First-principles data

tetragonal RhVO4 (rhodium vanadate) (I41md, tetragonal), (100) face by r²SCAN+U -> E_surf 0.67 J/m²
cubic Ta2O5 (tantalum pentoxide) (Fm-3m, cubic), (111) face by r²SCAN (remark: may be polar) -> E_surf 1.29 J/m²
thortveitite-type yttrium disilicate by a fit to the RPA's screening (on r²SCAN's bands) -> screening parameter 1.42 Å⁻¹
(10-10)-oriented hexagonal Au2CuZr6 surface (P-62m, hexagonal) by r²SCAN -> work function Φ 3.89 eV
La3DyNi4 (P3m1) by r²SCAN -> incompressibility 41 GPa
tetragonal Al2BeSiP4 (I-42m, tetragonal) by r²SCAN -> ion-clamped dielectric constant (r²SCAN) 7.98
triclinic Zn30OTe24S5 (P1, triclinic) by HSEsol -> ΔE_f -0.63 eV per atom
tetragonal InCd2AgSe4 (I-42m, tetragonal) by r²SCAN -> total magnetic moment per atom 0.00 μ_B/atom
SrO2 (P2/c) by r²SCAN+U+rVV10 -> volume per atom 14.3 Å3/atom [experimental value: SrO2 (I4/mmm): volume 13.76 Å³/atom (diffraction)]
tetragonal AlNdSrGeO6 (P4/n, tetragonal) by r²SCAN (remark: 4f moments left out) -> total magnetic moment per atom 0.00 μ_B/atom
hexagonal PdSr4Se3 (P-6m2, hexagonal) by r²SCAN+rVV10 -> total magnetic moment per atom 0.00 μ_B/atom
NaGe10MoTe8Se4 (P3m1) by r²SCAN+rVV10 -> calculated VBM–CBM gap 0.34 eV